DFT results

With r2SCAN+rVV10, we obtain for SrSn3Se4 (R3m) a crystal density of 5.53 g cm⁻³, an energy relative to competing phases of 31 meV/atom and a cohesive energy Ec of 3.80 eV atom⁻¹.
Calculations on Ga2NiHf6 (P-62m, hexagonal) with r2SCAN+rVV10 yield an average volume per atom of 19 Å3/atom.
Calculations on GaMn6V5 (Immm, orthorhombic) (double counting: fixed, kelvin: 600) with r2SCAN+DMFT at 600 K with a fixed double counting yield a share of the density of states projected onto magnetic ions at the poorer gap edge in dynamical mean-field theory (0 if there is no gap or a wide band sets it) of 0.00 %.
With DFT (LDA), we obtain for the (0001) surface of La5Pb3 (P63/mcm) an E_vac − EF of 2.7 eV.
With DFT (r2SCAN), we obtain for an Al2Ga2Mn3(001) slab (P4/mmm, tetragonal) (remark: on (001), next to Ga) a dissociative adsorption barrier of gas-phase H2O (r2SCAN) of 0.30 eV, a r2SCAN E_act for H2O_ads dissociation of 0.66 eV, an ETS(H2O dissociation, r²SCAN) of 0.299 eV and an EFS(H2O dissociation, adjacent fragments, r²SCAN) of -0.87 eV.
With DFT (r2SCAN), we obtain for ilmenite nickel(II) titanate (R-3, rhombohedral) an average volume per atom of 10 Å3/atom. Experiment gives it a volume of 10.11 Å³/atom (diffraction).
Calculations on InYS3 (Cmc2_1, orthorhombic) with HSE06+D3 yield a computed minimum direct band gap of 2.83 eV, a computed band gap with SOC of 2.82 eV, a crystal density of 4.02 g cm⁻³ and an energy relative to competing phases of 82 meV/atom.
With hybrid DFT (HSE06), we obtain for MgInCrS4 (Imma) a computed minimum direct band gap of 2.68 eV.
With DFT (r2SCAN), we obtain for Pd6NbZr (P4/mmm, tetragonal) a crystal density of 10.88 g cm⁻³, an energy relative to competing phases of 96 meV/atom, a cohesive energy Ec of 5.14 eV atom⁻¹ and an electronic density of states at the Fermi level N(EF) of 0.61 per eV per atom.
With r2SCAN+rVV10, we obtain for the (11-20) surface of CaCd4Te5 (P3m1) a surface energy γ of 0.3 J m-2.
With r2SCAN+rVV10, we obtain for AgGe2As3 (Cc, monoclinic) a rigidity modulus of 28 GPa and a Young modulus of 75 GPa.
Calculations on scheelite strontium tungstate (I4_1/a, tetragonal) with the study of doping limits (r2SCAN, against HSE06's band edges) yield an EC − EF at the n-type doping limit of 0.52 eV and a p-type Fermi level limit above Ev of 1.25 eV.
Calculations on Pt3Ba2 (Cmce, orthorhombic) with DFT (r2SCAN) yield a ΔHf of -0.9 eV atom⁻¹.
With r2SCANh, we obtain for Nb8NiY7O32 (P1, triclinic) a ΔHf of -3.3 eV atom⁻¹.
With DFT (LDA), we obtain for a beta-GaNi(221) slab (spin polarization neglected) an E_vac − EF of 4.9 eV.
With the study of a defect (r2SCAN, against HSE06's band edges), we obtain for Ge on As's site in Cs3As5O9 (P31m) an E_f(defect) at EF = (EV + EC)/2 for the most favorable chemical potentials of 0.85 eV.
With hybrid DFT (HSE06), we obtain for TiPtO4 (Cmmm, orthorhombic) a computed minimum direct band gap of 1.33 eV, a crystal density of 8.07 g cm⁻³ and an energy relative to competing phases of 15 meV/atom.
Calculations on AlIn2Sb3 (I-4m2, tetragonal) with HSE06 with spin-orbit coupling where it matters, at 300 K yield a density of states effective mass of holes calculated with the HSE06 hybrid functional of 0.24 m_e.
With DFT-PBEsol, we obtain for MgHf5N6 (C2/m) a magnetic moment per atom of 0.0 μB per atom.
With r2SCAN+rVV10, we obtain for ZrIrIn (P-62m) an area-weighted mean surface energy from the Wulff construction of 1.91 J m-2, an area fraction of the dominant facet family in the Wulff shape of 52 %, a particle flatness (Wulff model) of 1.206, a crystal elongation from the Wulff construction of 1, a particle sphericity from the Wulff construction of 0.96 and an E_form (5 nm NP) of -0.448 eV atom⁻¹.
Calculations on Pd2Zr4N (Fd-3m, cubic) with RPBE (remark: −1.17 eV on another face) yield a H adsorption energy (RPBE) of -0.969 eV.
Calculations on InCu2BSe4 (I-4, tetragonal) with an optimally tuned hybrid with spin-orbit coupling yield a computed Eg of 1.8 eV.
With DFT (r2SCAN), we obtain for a Zn2Ti3N(310) slab (P4_132, cubic) an E_vac − EF of 4.0 eV.
With r2SCAN+rVV10, we obtain for YSeF (P21/m) a B0 of 76 GPa.
Calculations on Zn2CaSb2 (P-3m1, trigonal) with DFT (r2SCAN) yield a crystal elongation from the Wulff construction of 1, a particle flatness (Wulff model) of 1.13, an area fraction of the dominant facet family in the Wulff shape of 80 %, an area-weighted mean surface energy from the Wulff construction of 0.34 J m-2, an E_form (5 nm NP) of -0.489 eV atom⁻¹ and a particle sphericity from the Wulff construction of 0.84.
With DFT (r2SCAN), we obtain for NaCl-type zinc selenide a rigidity modulus of 41 GPa and a Young modulus of 106 GPa. In the lab, ZnSe (F-43m) shows a shear modulus of 28.9 GPa (polycrystal, ultrasonic pulse-echo overlap) and a Young's modulus of 69 GPa.
Calculations on Ru8RhSr7F48 (P1, triclinic) with DFT (r2SCAN) yield a crystal density of 4.75 g cm⁻³, an energy relative to competing phases of 25 meV/atom and a cohesive energy Ec of 4.45 eV atom⁻¹.
Calculations on Ni4MgO8 (R-3m, rhombohedral) with r2SCAN+U yield a magnetic moment per atom of 0.0 μB per atom.
Calculations on Fe2YB2 (I4/mmm, tetragonal) with DFT (r2SCAN) yield a crystal elongation from the Wulff construction of 1, a particle flatness (Wulff model) of 1.18, an area fraction of the dominant facet family in the Wulff shape of 40 %, an area-weighted mean surface energy from the Wulff construction of 2.131 J m-2, an E_form (5 nm NP) of -0.140 eV atom⁻¹ and a particle sphericity from the Wulff construction of 0.95.
With DFT (r2SCAN), we obtain for a Ni2SrGe(10-10) slab (P6_3/mmc, hexagonal) (slab: large) a ΔE_N* (r2SCAN) of -1.21 eV, a ΔE_O* (r2SCAN) of -1.19 eV and a r²SCAN adsorption energy difference ΔE_N* − ΔE_O* of -0.02 eV.
With the study of doping limits (r2SCAN+rVV10, against HSE06's band edges), we obtain for Ga2Se5 (C2, monoclinic) a p-type Fermi level limit above Ev of 0.08 eV.
With hybrid DFT (HSE06), we obtain for La2PbTe (P4/mmm) a computed Eg of 0.0 eV.